Q: What does PET-OMAD-S (machine-learned potential) give for GaAl6Sb4As3 in R3m (+3% (0001) biaxial strain)?
A: The strain energy E_s is 16.67 meV/atom and the average in-plane normal stress (+ tensile, − compressive) is 3.257 GPa.

Q: What does DD-r²SCANH give for C8H6I4 in P-1 (at a pressure of 3 GPa)?
A: The computed minimum direct band gap is 3.817 eV.

Q: What does rMS-RPBEl give for Fe6GaTl in P4/mmm?
A: The magnetization M is 1.79 μB/atom.

Task: estimate the SCAN result for SrBi2PbO6 in R3.
Answer: reciprocal of the direction-averaged inverse hole effective mass 5.493 m₀ and median optical transition energy 5.535 eV

Task: estimate the DFT-PBEsol result for Ti2V3Fe in R-3m.
Answer: lowest optical phonon frequency at Γ (imaginary shown as negative) 164.0 cm-1

Task: estimate the r²SCAN-L result for Cr3Sn in Pm-3n.
Answer: D(E) averaged from about 0.2 eV below to about 0.2 eV above E_F 0.972 states/eV per atom

Task: estimate the DFT-PBEsol result for MgCd5Se3Te3 in Pm.
Answer: formation enthalpy -0.55 eV per atom

Task: estimate the DFT-PBEsol result for IrNi5 in Cmmm (at the lattice parameters of CoNi5).
Answer: D(E) averaged from about 0.2 eV below to about 0.2 eV above E_F 1.789 states/eV per atom, spin polarisation in the vicinity of the Fermi level -13.74 % and maximum local spin moment 0.299 Bohr magnetons

Q: What does DFT-r2SCAN give for Ti2Pd3Au4 in C2/m?
A: The D(E) averaged from about 0.2 eV below to about 0.2 eV above E_F is 0.425 states/eV per atom.

Q: What does TPSS give for VFe2Al in P4/mmm?
A: The computed electronic band gap is 0.00 eV.

Q: What does DFT-HSE06 give for Mg6Zn3HgS2Te8 in Cm (-2% (100) biaxial strain)?
A: The computed minimum direct band gap is 1.295 eV, the strain energy E_s is 5.954 meV/atom and the average in-plane normal stress (+ tensile, − compressive) is -1.615 GPa.

Task: estimate the DFT-PBEsol result for Ti6Ge2Ta in P-62m.
Answer: D(E) averaged from about 0.2 eV below to about 0.2 eV above E_F 0.909 states/eV per atom, isotropic shear modulus μ (Hill approximation) 53.98 GPa, E_Hill 142.1 GPa, elastic stiffness constant C11 209.1 GPa, elastic stiffness constant C12 100.7 GPa and elastic stiffness constant C13 106.1 GPa

Q: What does r²SCAN+rVV10 give for Li6Cu2In in Immm?
A: The computed electronic band gap is 0.00 eV.

Task: estimate the PET-OMat-S (machine-learned potential) result for NiZrGeAs in P4/nmm.
Answer: elastic stiffness constant C44 86.45 GPa, polycrystalline Poisson's ratio ν (Hill average) 0.237, isotropic aggregate V_P 5.551 km s⁻¹, speed of sound (shear waves, polycrystal) 3.257 km s⁻¹ and θ_D^el 424.2 K

Task: estimate the GW (G0W0@r²SCAN) result for lanthanum stannate pyrochlore (uniaxially strained by +3% along [110]).
Answer: computed electronic band gap 4.42 eV
Experimentally, unstrained La2Sn2O7 (pyrochlore, Fd-3m) has a band gap of 4.5 eV.

Task: estimate the MACE-MPA-0 (machine-learned potential) result for CoPt5 in P4/mmm (remark: without LO-TO splitting).
Answer: ω_max(Γ) 212 cm-1

Task: estimate the DFT-r2SCAN result for zinc blende SiGe in F-43m (uniaxially strained by -2.4% along [001]).
Answer: computed minimum direct band gap 2.105 eV

Task: estimate the SevenNet-0 (machine-learned potential) result for PbCdSn2Te4 in I4/mmm (remark: without LO-TO splitting).
Answer: ω_max(Γ) 97 cm-1

Q: What does PET-MAD-S 1.6+D3(BJ) (machine-learned potential) give for Li3AgCl4 in R3m?
A: The formation enthalpy is -1.74 eV per atom.

Task: estimate the DFT-HSE06 result for Sc5Ag4Sn in P4/mmm (at the lattice parameters of Sc5Ag4Al).
Answer: computed electronic band gap 0.00 eV

Task: estimate the DFT-PBEsol result for MnCo4Ga5 in P4/mmm.
Answer: D(E) averaged from about 0.2 eV below to about 0.2 eV above E_F 0.478 states/eV per atom, spin polarisation in the vicinity of the Fermi level 1.17 %, maximum local spin moment 2.358 Bohr magnetons, spin-orbit-induced magnetic anisotropy energy (positive for an easy axis) 0.051 meV/atom, uniaxial magnetocrystalline anisotropy constant K_u (positive for easy axis) 0.690 MJ/m³ and orbital moment m_orb of the most strongly magnetic element 0.027 Bohr magnetons

Task: estimate the rVV10 result for MnIrO4 in P2/m ((100) plane strained biaxially by +2%, remaining dimensions unchanged).
Answer: D(E) averaged from about 0.2 eV below to about 0.2 eV above E_F 0.468 states/eV per atom, spin polarisation in the vicinity of the Fermi level 47.26 %, maximum local spin moment 2.685 Bohr magnetons, strain energy E_s 9.977 meV/atom and average in-plane normal stress (+ tensile, − compressive) 6.689 GPa

Task: estimate the mBJ result for Ga7As3Sb4 in R3.
Answer: computed electronic band gap 0.99 eV

Task: estimate the SG4 result for scheelite-type LuVO4 in I41/a (+1.6% uniaxial strain along [100]).
Answer: computed electronic band gap 2.48 eV
When unstrained LuVO4 (I41/amd) is measured, the band gap is 3.76 eV (optical absorption).